First-principles data

| Formula | Symmetry | Functional | Remark | Result | measured |
|---|---|---|---|---|---|
| YCu | Pm-3m | PBE | - | formation energy -0.25 eV atom⁻¹ | formation enthalpy = -0.2 eV/atom |
| Na2(BH4)(NH2) | Pmma, orthorhombic | r2SCAN | - | calculated band-gap energy 3.89 eV | - |
| PbAc2I2 | P-3m1, trigonal | rev-vdW-DF2 | - | formation energy -1.13 eV atom⁻¹ | - |
| Sn-doped Ag (0.15% Sn, grain size d = 25 nm, Σ5(310) GBs) | - | PBE saddles and defect formation energies, linear in coverage | - | activation energy Q_GB for silver self-diffusion at the as-annealed coverage 0.360 eV | - |
| LaAlF6(11-20) slab | R-3, rhombohedral | r2SCAN+rVV10 | - | surface energy per unit area 0.59 J m-2 | - |
| NaLiS | P4/nmm, tetragonal | HSE06 | - | formation energy -1.32 eV atom⁻¹ | - |
| ZnPtV2O8 | C2/m, monoclinic | r2SCAN | - | mass density 5.56 g cm⁻³; signed distance to the hull of all other phases (positive above) 6 meV/atom; cohesive energy 5.17 eV atom⁻¹ | - |
| PrScGe | I4/mmm, tetragonal | r2SCAN | 4f moments left out | maximum magnetic moment on an individual atom 0.26 μB; μ_0M 0.15 T; magnitude of the spin polarization at the Fermi level 52 % | saturation moment per atom = 0.7833 μB (polycrystal, 2 K, magnetization) |